Simulation summary

r2SCAN-L predicts that substitutional N on the O site (2-fold site) in Cs1 Fe1 O8 S2 [P-3] (dopant: N, 12.5%) (remark: not the ground state) has a computed maximum bandgap in the neighbourhood of the Fermi energy of 3.007 eV and a computed energy of the lowest unoccupied state relative to the highest occupied state of 0.775 eV.

HSE06 gives substitutional Cu on the Sn site in Ge6 Se3 Sn1 Te4 [Cm] (sublattice concentration 1/4) a computed maximum bandgap in the neighbourhood of the Fermi energy of 0.369 eV and a computed energy of the lowest unoccupied state relative to the highest occupied state of 0.000 eV.

HSE06 gives a neutral P vacancy (next to 4 Ga) in Ga3AlP3As [Pm] (32-atom cell) a computed maximum bandgap in the neighbourhood of the Fermi energy of 0.780 eV and a computed energy of the lowest unoccupied state relative to the highest occupied state of 0.000 eV.

HSE06 gives substitutional Sn on the In site in As7 B1 Ga5 In1 [R3m] (sublattice concentration 1/4) a computed maximum bandgap in the neighbourhood of the Fermi energy of 0.465 eV and a computed energy of the lowest unoccupied state relative to the highest occupied state of 0.000 eV.

PBEsol gives Br4 Ca1 Tl2 [P-1] a computed maximum bandgap in the neighbourhood of the Fermi energy of 3.061 eV and a computed energy of the lowest unoccupied state relative to the highest occupied state of 3.061 eV.

PBEsol predicts that a neutral Y-on-Sc antisite in YScIn2N4 [P2/m] (32-atom cell) has a computed maximum bandgap in the neighbourhood of the Fermi energy of 1.855 eV and a computed energy of the lowest unoccupied state relative to the highest occupied state of 1.855 eV.

r2SCAN predicts that substitutional Sr on the K site in Ag2 K2 Se4 Ti1 [C222] (sublattice concentration 1/8) has a computed maximum bandgap in the neighbourhood of the Fermi energy of 1.211 eV and a computed energy of the lowest unoccupied state relative to the highest occupied state of 0.223 eV.

HSE12 predicts that Cd3 Ga2 Hf1 O8 [Cm] has a computed maximum bandgap in the neighbourhood of the Fermi energy of 3.184 eV and a computed energy of the lowest unoccupied state relative to the highest occupied state of 3.184 eV.

DD-PBE0 gives a neutral Y vacancy (site 2 of 2) in ordered YIn1.5Al1.5N4 [P-4] (simulation box of 32 atoms) (remark: doubtful) a computed maximum bandgap in the neighbourhood of the Fermi energy of 0.633 eV.

HSE06 predicts that substitutional Cr on the Zn site in cubic zinc telluride (sublattice concentration 1/16) has a computed maximum bandgap in the neighbourhood of the Fermi energy of 1.547 eV, a computed energy of the lowest unoccupied state relative to the highest occupied state of 0.000 eV, a net spin magnetisation per cell of 4 Bohr magnetons and a largest atomic spin magnetic moment of 3.926 Bohr magnetons. In experiments on undoped ZnTe (F-43m), the band gap is 2.26 eV (bulk).

PBEsol gives neutral antisite K on the In sublattice in As2 In1 K2 Na1 [C2/c] (simulation box of 24 atoms) (remark: doubtful: the moment doesn't fit the electron count, so bands are partly filled on this k-mesh) a computed maximum bandgap in the neighbourhood of the Fermi energy of 0.609 eV and a computed energy of the lowest unoccupied state relative to the highest occupied state of 0.000 eV.

HSEsol gives ordered InSe0.75S0.25 [Pmm2] a computed maximum bandgap in the neighbourhood of the Fermi energy of 1.156 eV and a computed energy of the lowest unoccupied state relative to the highest occupied state of 1.156 eV.

HSE06 predicts that a neutral Te-on-S antisite (next to 2 Cd and 2 Hg) in CdHgSTe [Pm] (24-atom cell) has a computed maximum bandgap in the neighbourhood of the Fermi energy of 0.528 eV and a computed energy of the lowest unoccupied state relative to the highest occupied state of 0.528 eV.

HSE06 predicts that a neutral O vacancy (3-fold site) in Bi1 Na1 O6 Zr2 [C2/m] (simulation box of 30 atoms) has a computed maximum bandgap in the neighbourhood of the Fermi energy of 2.452 eV and a computed energy of the lowest unoccupied state relative to the highest occupied state of 2.452 eV.

HSE06@PBE gives ordered ZnS0.5Se0.25Te0.25 [P3m1] a computed maximum bandgap in the neighbourhood of the Fermi energy of 1.106 eV and a computed energy of the lowest unoccupied state relative to the highest occupied state of 1.106 eV.

HSE03 predicts that Al6 Ga1 P6 Sb1 [Cm] has a computed maximum bandgap in the neighbourhood of the Fermi energy of 0.265 eV and a computed energy of the lowest unoccupied state relative to the highest occupied state of 0.265 eV.

rev-vdW-DF2 predicts that Hg2 S5 Se1 Zn4 [P3m1] has a computed maximum bandgap in the neighbourhood of the Fermi energy of 0.545 eV and a computed energy of the lowest unoccupied state relative to the highest occupied state of 0.545 eV.

HSE06 predicts that neutral antisite W on the Mo sublattice in a sheet of ordered W0.5Mo0.5SeTe (simulation box of 36 atoms) has a computed maximum bandgap in the neighbourhood of the Fermi energy of 1.592 eV and a computed energy of the lowest unoccupied state relative to the highest occupied state of 1.592 eV.

r2SCAN+D3(BJ)-ATM gives Ba5Nb4O15 [P-3m1] a computed maximum bandgap in the neighbourhood of the Fermi energy of 3.213 eV and a computed energy of the lowest unoccupied state relative to the highest occupied state of 3.213 eV. Experimentally, it has a band gap of 3.85 eV (layered perovskite).

M11 predicts that Br1 Sb1 Te1 [C2/m] has a computed maximum bandgap in the neighbourhood of the Fermi energy of 4.695 eV and a computed energy of the lowest unoccupied state relative to the highest occupied state of 4.695 eV.

LDA predicts that substitutional Al on the In site (4-fold site) in indium(III) telluride [P1] (sublattice concentration 1/14) (remark: doubtful: the cells may differ in a second way, such as a distortion that only some of them made, so their differences needn't come from the stated change) has a computed maximum bandgap in the neighbourhood of the Fermi energy of 0.318 eV and a computed energy of the lowest unoccupied state relative to the highest occupied state of 0.318 eV. When undoped In2Te3 (α, F-43m) is measured, the band gap is 1.03 eV (300 K, indirect, optical).

HSE06 predicts that substitutional Ti on the In site (site 1 of 4) in As5 Ga2 In4 P1 [P1] (sublattice concentration 1/12) (remark: doubtful) has a computed maximum bandgap in the neighbourhood of the Fermi energy of 0.932 eV.

HSE06 predicts that stannite Cu2CdSiTe4 [I-42m] has a computed maximum bandgap in the neighbourhood of the Fermi energy of 1.272 eV and a computed energy of the lowest unoccupied state relative to the highest occupied state of 1.272 eV.

HISS predicts that substitutional Re on the Mg site in wurtzite-derived Mg2PN3 (sublattice concentration 1/16) has a computed maximum bandgap in the neighbourhood of the Fermi energy of 2.836 eV, a computed energy of the lowest unoccupied state relative to the highest occupied state of 2.836 eV and a net spin magnetisation per cell of 3 Bohr magnetons. Measurements on undoped Mg2PN3 (Cmc21) find an optical gap of 5.0 eV (at an unstated temperature, by diffuse reflectance spectroscopy).